LDA predicts that BaSrSi (F4̄3m) (remark: without LO-TO splitting) has a highest zone-center phonon of 182 cm⁻¹. SG4 predicts that KGeH₃ (potassium germyl) (P2₁/m) has a hole mass (harmonic mean over directions) of 1.412 m_e, a shear modulus (Hill average) of 8.08 GPa, a Young's modulus (Hill average) of 19.85 GPa, a Poisson's ratio (Hill average) of 0.229, a longitudinal speed of sound in a polycrystal of 3.116 km/s and a transverse speed of sound in a polycrystal of 1.847 km/s. r2SCAN+D3(BJ)-ATM gives rock-salt CaO (Fm-3m) (-0.8% biaxial strain in the (111) plane) an energy relative to the unstrained cell of 1.406 meV/atom and a mean in-plane stress, positive in tension of -2.083 GPa. r²SCAN gives Zr5MoSi4 (P4/m) a density of states within about 0.2 eV of the Fermi level of 0.451 states/eV per atom. RS-DDH+SOC gives Na₂Li₂ZrO₄ (C2/m) a computed smallest direct gap of 6.378 eV. N12 gives TaNb₃B₃C (Cm) a computed band gap of 0.00 eV. r²SCAN gives BaPt₃Ga₂ (P6/mmm) a computed band gap of 0.00 eV. HSE06+D3(BJ) predicts that ordered W₀.₇₅Mo₀.₂₅S₀.₇₅Se₁.₂₅ (P3m1) (at 4.5 GPa) has a lowest optical phonon at the zone centre (negative if imaginary) of 29.86 cm⁻¹. r²SCAN gives LiVCoAl (F4̄3m) (biaxially strained by -1.2% in the (001) plane) (remark: without LO-TO splitting) a highest zone-center phonon of 546 cm⁻¹. r²SCAN gives ordered Mg₀.₈Zn₀.₂Se (I4̄m2) a lattice constant a of 4.159 Å, a lattice constant c of 29.55 Å, a density of 3.623 g/cm³ and a mean distance to the nearest neighbour of 2.543 Å. GGA-PBEsol predicts that Mg3Nb2O8 (R-3m) (remark: doubtful) has a hole mass (harmonic mean over directions) of 2.424 m_e. rVV10 gives hexagonal molybdenum phosphide (uniaxially strained by +0.8% along [11̄00]) a volume of 15.0 Å³ per atom. In experiments on unstrained MoP (P-6m2), the volume is 14.35 Å³/atom (diffraction). r2SCAN+rVV10 gives ordered Ga₀.₅Al₀.₅Te₀.₅S₀.₅ (P3m1) (biaxially strained by -2.4% in the (0001) plane) a volume of 25.3 Å³ per atom. GGA-PBEsol gives MgSnF₆ (magnesium hexafluorostannate) (P312) (remark: doubtful) a hole mass (harmonic mean over directions) of 3.963 m_e. PET-MAD-S 1.6 (machine-learned potential) gives KLiCdSe2 (P3m1) a bulk modulus of 31 GPa. optB88-vdW gives ZnAu (R3̄m) ((4,4) superlattice) a density of states within about 0.4 eV of the Fermi level of 0.292 states/eV per atom. r²SCAN gives AlB2-type ScB2 (P6/mmm) a phonon-limited resistivity at 300 K of 8.7 μΩ cm. In the lab, it shows a resistivity of 55 μΩ cm. PET-MAD-S 1.6 (machine-learned potential) gives BeCuAgGeS4 (I-4) (remark: without LO-TO splitting) a highest zone-center phonon of 547 cm⁻¹. PET-OMAD-S+D3(BJ) (machine-learned potential) predicts that BaCa₃ZnTe₅ (Cm) has a volume of 30.2 Å³ per atom. PET-OMat-S (machine-learned potential) gives NbPd₂ (Immm) (biaxially strained by -2% in the (100) plane) a lowest optical phonon at the zone centre (negative if imaginary) of 136.0 cm⁻¹. r²SCAN gives Cu2GaAlS4 (I-4) a volume of 18.5 Å³ per atom. GGA-PBEsol predicts that Sc₂MoAl₂Ga (C2/m) has a volume of 17.5 Å³ per atom. r²SCAN gives Nb₂MoCo (P4/mmm) (uniaxially strained by +2.4% along [001]) a lattice constant a of 3.176 Å, a lattice constant c of 6.300 Å, a density of 8.903 g/cm³, a mean distance to the nearest neighbour of 2.737 Å, a shortest distance from Mo to its first shell of neighbours of 2.756 Å and a longest distance from Mo to its first shell of neighbours of 3.176 Å. MGGAC gives B4Se4ClF3 (Amm2) an electron effective mass of 0.74 electron masses. PET-OMat-S+D3(BJ) (machine-learned potential) predicts that GaAl₂In₂BAs₆ (Cm) has a bulk modulus of 69 GPa. rVV10 predicts that ordered In₀.₇₅Ga₀.₂₅Se₀.₅S₀.₅ (R3m) has a formation energy of -0.56 eV per atom. HSE06+BSE predicts that cubic CaZrF6 (Fm-3m) has a binding energy of the lowest direct exciton of 3.711 eV, an energy of the lowest bright exciton of 6.316 eV and a refractive index at 589 nm with excitons of 1.466. DD-r2SCANH predicts that orthorhombic potassium niobium oxide (biaxially strained by +1.6% in the (010) plane) has a computed smallest direct gap of 4.994 eV. HSE gives ordered Ga₀.₅Al₀.₅P₀.₇₅Sb₀.₂₅ (C2) a formation energy of -0.49 eV per atom. PET-OMat-S (machine-learned potential) predicts that TaNb₃VN₅ (P3m1) has a bulk modulus of 319 GPa. HSE predicts that Li₂BaBiP (I4mm) (remark: doubtful) has a computed smallest direct gap of 0.740 eV. r²SCAN gives K₂LiTlCl₆ (Fm3̄m) a density of 3.133 g/cm³, a mean distance to the nearest neighbour of 2.748 Å, a lattice constant a of 10.21 Å and a mean distance from the K site to its 12 nearest neighbours of 3.610 Å.